Computed values

At the DFT (PBE) level, C2Dy3Ni9V4 (P6/mmm) shows an a of 5.066 Å and a cell parameter along the c axis of 10.83 Å.
At the DFT (PBE) level, a sheet of WMoO6 shows an a of 3.737 Å, a cell parameter along the b axis of 3.776 Å, a mean nearest-neighbour distance of 1.805 Å, a geometric thickness (center to center of the outermost atoms) of 6.482 Å, a shortest center-to-vertex distance in the Mo coordination polyhedron of 1.673 Å and a longest Mo bond length in the first coordination shell of 1.673 Å.
According to DFT-LDA, O4TiW (Cmmm) (+0.75% uniaxial strain along [001]) has an a of 6.558 Å, a cell parameter along the b axis of 6.774 Å, a cell parameter along the c axis of 2.836 Å, a crystallographic density Dx of 7.796 g/cm^3, a mean nearest-neighbour distance of 1.953 Å and a shortest center-to-vertex distance in the W coordination polyhedron of 1.940 Å.
According to r2SCAN meta-GGA, Au2CuSn (P3m1) (at 8 GPa) has an a of 3.018 Å, a cell parameter along the c axis of 25.94 Å, a crystallographic density Dx of 14.02 g/cm^3, a mean nearest-neighbour distance of 2.687 Å and an average first-shell bond length around the Au site of 2.881 Å.
At the DFT (PBEsol) level, Fe4Sb2Zr3 (P-62m) shows an a of 6.562 Å, a cell parameter along the c axis of 3.938 Å, a crystallographic density Dx of 8.376 g/cm^3, a mean nearest-neighbour distance of 2.482 Å, a shortest center-to-vertex distance in the Zr coordination polyhedron of 2.444 Å and a longest Zr bond length in the first coordination shell of 2.444 Å.
At the r2SCAN meta-GGA level, Ta3Nb2N5 (Amm2) shows an a of 2.881 Å, a cell parameter along the b axis of 2.943 Å, a cell parameter along the c axis of 25.50 Å, a crystallographic density Dx of 12.27 g/cm^3 and a mean nearest-neighbour distance of 2.218 Å.
According to DFT (PBEsol), AsIZn2 (P-6m2) (at 0.5 GPa) has an a of 3.871 Å, a cell parameter along the c axis of 6.639 Å, a crystallographic density Dx of 6.411 g/cm^3, a mean nearest-neighbour distance of 2.686 Å, a shortest center-to-vertex distance in the I coordination polyhedron of 3.022 Å and a longest I bond length in the first coordination shell of 3.022 Å.
According to DFT (PBE), pyrargyrite (Ag3S3Sb) (R3c) (at 1.5 GPa) has an a of 10.81 Å, a cell parameter along the c axis of 9.295 Å, a crystallographic density Dx of 5.735 g/cm^3, a mean nearest-neighbour distance of 2.439 Å, a shortest center-to-vertex distance in the S coordination polyhedron of 2.429 Å and a longest S bond length in the first coordination shell of 2.501 Å. Experimentally, Ag3S3Sb (R3c) at ambient pressure has a = 11.047, c = 8.719 Å. Experimentally, Ag3S3Sb (pyrargyrite, R3c) at ambient pressure has a density of 5.85 g/cm³ (298 K).